{"compound": "Ba2HfO4", "space_group": "I4/mmm", "system": "-3% uniaxial strain along [001]", "method": "DFT-PBE", "atomic volume [Å³ per atom]": 16.9}
{"compound": "2H-WSe₂", "space_group": "P6₃/mmc, No. 194", "observed": "volume = 20.26 Å³/atom (diffraction)", "method": "GFN1-xTB (tight binding)", "atomic volume [Å³ per atom]": 18.8}
{"compound": "In₄TeSe₂S", "space_group": "R3m, No. 160", "method": "DFT (LDA)", "atomic volume [Å³ per atom]": 28.8}
{"compound": "Hg₂SSe", "space_group": "P3m1, No. 156", "system": "-2.4% biaxial strain in the (0001) plane", "method": "PET-MAD-S 1.6 (machine-learned potential)", "atomic volume [Å³ per atom]": 27.2}
{"compound": "MgAl2CSi", "space_group": "P3m1", "system": "at 3 GPa", "method": "DFT (LDA)", "atomic volume [Å³ per atom]": 14.3}
{"compound": "AlB5N6", "space_group": "P-6m2", "method": "DFT (LDA)", "atomic volume [Å³ per atom]": 9.5}
{"compound": "Li4TeSeO8", "space_group": "Amm2", "system": "-3% biaxial strain in the (001) plane", "method": "MACE-MPA-0+D3(BJ) (machine-learned potential)", "atomic volume [Å³ per atom]": 11.0}
{"compound": "SnGe6Si", "space_group": "R3m", "system": "+2% biaxial strain in the (11-20) plane", "method": "WC", "atomic volume [Å³ per atom]": 25.3}
{"compound": "Ga₆AlP₃As₄", "space_group": "R3m, No. 160", "system": "-1% biaxial strain in the (0001) plane", "method": "GFN1-xTB (tight binding)", "atomic volume [Å³ per atom]": 22.7}
{"compound": "AlGa₅P₆", "space_group": "Cm, No. 8", "method": "PET-MAD-S 1.6 (machine-learned potential)", "atomic volume [Å³ per atom]": 20.3}
{"compound": "hexagonal GaN", "system": "+1.5% biaxial strain in the (0001) plane", "observed": "unstrained GaN (P63mc): volume = 11.52 Å³/atom (diffraction)", "method": "DFT-PBE", "atomic volume [Å³ per atom]": 12.0}
{"compound": "Ir₃Co₅", "space_group": "Fmm2, No. 42", "system": "-3.6% biaxial strain in the (100) plane", "method": "DFT-PBEsol", "atomic volume [Å³ per atom]": 11.4}
{"compound": "TiSiN", "space_group": "I4₁md, No. 109", "system": "-0.8% biaxial strain in the (001) plane", "method": "MACE-MPA-0 (machine-learned potential)", "atomic volume [Å³ per atom]": 11.3}
{"compound": "Li2H2OS", "space_group": "Pm", "method": "DFT-PBE", "atomic volume [Å³ per atom]": 11.5}
{"compound": "ZrSn3S8", "space_group": "R-3m", "method": "DFT-PBEsol", "atomic volume [Å³ per atom]": 23.1}
{"compound": "WHfSe2Te2", "space_group": "P-6m2", "system": "+2% uniaxial strain along [11-20]", "method": "r2SCAN+D3(BJ)", "atomic volume [Å³ per atom]": 24.9}
{"compound": "RbCuTe", "space_group": "P4/nmm, No. 129", "system": "+1% biaxial strain in the (001) plane", "method": "r2SCAN+D3(BJ)", "atomic volume [Å³ per atom]": 28.7}
{"compound": "Hf2InC MAX phase", "space_group": "P63/mmc", "method": "SevenNet-0 (machine-learned potential)", "atomic volume [Å³ per atom]": 17.9}
{"compound": "GeSi₃O₈", "space_group": "C2/m, No. 12", "method": "DFT-PBE", "atomic volume [Å³ per atom]": 8.5}
{"compound": "Sr₂SnNbO₆", "space_group": "P4/mmm, No. 123", "method": "WC", "atomic volume [Å³ per atom]": 13.7}
{"compound": "W₃MoO₁₂", "space_group": "Pmm2, No. 25", "system": "-2.4% uniaxial strain along [010]", "method": "DFT-PBE", "atomic volume [Å³ per atom]": 14.3}
{"compound": "HfSiO₄", "space_group": "P6̄m2, No. 187", "system": "-1% biaxial strain in the (10-10) plane", "observed": "unstrained HfSiO4 (I41/amd): volume = 10.73 Å³/atom (diffraction)", "method": "r2SCAN+D3(BJ)-ATM", "atomic volume [Å³ per atom]": 22.7}
{"compound": "cubic AlF₃", "observed": "AlF3 (R-3c): volume = 10.92 Å³/atom (diffraction)", "method": "DFT (LDA)", "atomic volume [Å³ per atom]": 11.4}
{"compound": "α-LiAlO₂", "system": "-1.2% biaxial strain in the (0001) plane", "observed": "unstrained LiAlO2 (P41212): volume = 10.43 Å³/atom (345 K, diffraction)", "method": "rSCAN", "atomic volume [Å³ per atom]": 7.8}
{"compound": "Ba2ZrPbO6", "space_group": "P4/mmm", "method": "DFT-PBEsol", "atomic volume [Å³ per atom]": 15.1}
{"compound": "Sn₅Ge₃", "space_group": "Cm, No. 8", "system": "+2% uniaxial strain along [010]", "method": "DFT-r2SCAN", "atomic volume [Å³ per atom]": 30.7}
{"compound": "TaSiC₂", "space_group": "P6₃mc, No. 186", "method": "DFT-PBEsol", "atomic volume [Å³ per atom]": 12.2}
{"compound": "In5N2As3", "space_group": "C2", "method": "DFT-PBEsol", "atomic volume [Å³ per atom]": 22.2}
{"compound": "Ba₂SnPbO₆", "space_group": "Fm3̄m, No. 225", "system": "+2% biaxial strain in the (001) plane", "method": "DFT-PBE", "atomic volume [Å³ per atom]": 16.0}
{"compound": "EuEr₂O₄", "space_group": "Pnma, No. 62", "method": "PBE+U", "atomic volume [Å³ per atom]": 14.5}
{"compound": "ScInO₃", "space_group": "R3c, No. 161", "system": "+1% biaxial strain in the (0001) plane", "method": "DFT-PBEsol", "atomic volume [Å³ per atom]": 12.3}
{"compound": "C₃Si", "space_group": "P4̄m2, No. 115", "system": "+2% biaxial strain in the (001) plane", "method": "Tersoff (force field)", "atomic volume [Å³ per atom]": 9.0}